Computed values

- Ca3Ga3TaSi2O14 in P321: DFT-PBEsol atomic volume 12.2 Å³/atom; vs experiment: volume = 12.35 Å³/atom (diffraction)
- SrGa2S4 (strontium thiogallate) in Fddd: r²SCAN0 atomic volume 23.5 Å³/atom
- aragonite-type strontium carbonate: PBE+D3 atomic volume 13.0 Å³/atom; vs experiment: volume = 12.84 Å³/atom (diffraction)
- TlHgCl3 in Pnma: vdW-DF3-opt2 atomic volume 27.2 Å³/atom
- pyrite-type zinc disulfide: PBE0 atomic volume 17.6 Å³/atom
- KInS2 in C2/c: revPBE+D3 atomic volume 27.7 Å³/atom; vs experiment: volume = 27.91 Å³/atom (diffraction)
- wurtzite zinc oxide: BLYP atomic volume 12.7 Å³/atom; vs experiment: volume = 11.80 Å³/atom (diffraction)
- FeSi2 in Cmce: revPBE atomic volume 12.7 Å³/atom; vs experiment: volume = 12.54 Å³/atom (diffraction)
- cesium silver antimony chloride double perovskite: r²SCAN+rVV10 atomic volume 29.9 Å³/atom; vs experiment: volume = 30.32 Å³/atom (213 K, diffraction)
- 8H hexagonal perovskite LiBa4Ta3O12: HSEsol atomic volume 13.5 Å³/atom; vs experiment: volume = 13.91 Å³/atom (diffraction)
- cubic Laves phase HfV2: B3LYP atomic volume 17.6 Å³/atom; vs experiment: volume = 16.97 Å³/atom (diffraction)
- C15 YIr2 in Fd-3m: DFT (LDA) atomic volume 17.2 Å³/atom; vs experiment: volume = 17.75 Å³/atom (diffraction)
- LaCuOSe (lanthanum copper oxyselenide) in P4/nmm: DFT-PBE atomic volume 18.4 Å³/atom; vs experiment: volume = 18.19 Å³/atom (diffraction)
- Cs2AgInCl6 double perovskite in Fm-3m: DFT-PBEsol atomic volume 28.0 Å³/atom; vs experiment: volume = 28.68 Å³/atom (213 K, diffraction)
- α-ZrCr2: r²SCAN+D4 atomic volume 16.4 Å³/atom; vs experiment: volume = 15.65 Å³/atom (diffraction)
- vysotskite (PdS) in P42/m: optB88-vdW atomic volume 17.8 Å³/atom; vs experiment: volume = 17.08 Å³/atom (diffraction)